Task: estimate the HSE06 result for BiHfSbO₄S (space group P2₁/c).
Answer: theoretical energy band gap 1.96 eV

Q: What does HSE06 give for Nb₂O₅ (space group P2₁/c)?
A: The theoretical energy band gap is 3.29 eV.
Experiment gives Nb2O5 (U3O8 type) a band gap of 3.3 eV.

Task: estimate the r2SCAN result for Y₂In₂Te₃Se (space group R3m).
Answer: theoretical energy band gap 0.32 eV

Q: What does r2SCAN+U give for W₃TeO₁₂ (space group P1)?
A: The theoretical energy band gap is 2.65 eV.

Task: estimate the HSE06 result for FeTaTe3 (space group P21/m).
Answer: theoretical energy band gap 0.28 eV

Task: estimate the HSE06 result for Tl₄Si₂Te₅Se (space group C2).
Answer: theoretical energy band gap 1.00 eV

Q: What does r2SCANh give for Cs₄TlZr₇Ti₄Nb₇O₄₂ (space group P1)?
A: The theoretical energy band gap is 4.48 eV.

Q: What does r2SCAN give for HoIr3O6 (space group C2/m) (remark: 4f levels left out)?
A: The theoretical energy band gap is 2.02 eV.

Q: What does HSE06 give for Rb2MgBr4 (space group I4/mmm)?
A: The theoretical energy band gap is 5.04 eV.

Task: estimate the HSE06 result for CaHf₆TiCo₆PtSb₇As (space group R3m).
Answer: theoretical energy band gap 0.41 eV

Q: What does HSE06 give for KAlTaN3 (space group Cc)?
A: The theoretical energy band gap is 3.48 eV.

Task: estimate the HSE06 result for Al₂VS₄ (space group R3̄m).
Answer: theoretical energy band gap 1.83 eV

Task: estimate the r2SCAN result for NaBiTeO6 (space group P312).
Answer: theoretical energy band gap 1.88 eV

Task: estimate the HSE06 result for Ag2GaAlTe4 (space group I-4).
Answer: theoretical energy band gap 1.59 eV

Q: What does DD-RSH-CAM with spin-orbit coupling give for WMoSe₄ (space group P6̄m2)?
A: The theoretical energy band gap is 1.29 eV.
Experiment gives Mo0.5W0.5Se2 (monolayer, P63/mmc) an optical gap of 1.65 eV (monolayer, 12 K, photoluminescence).

Q: What does r2SCAN give for In3S4 (space group Cmmm)?
A: The theoretical energy band gap is 0.00 eV.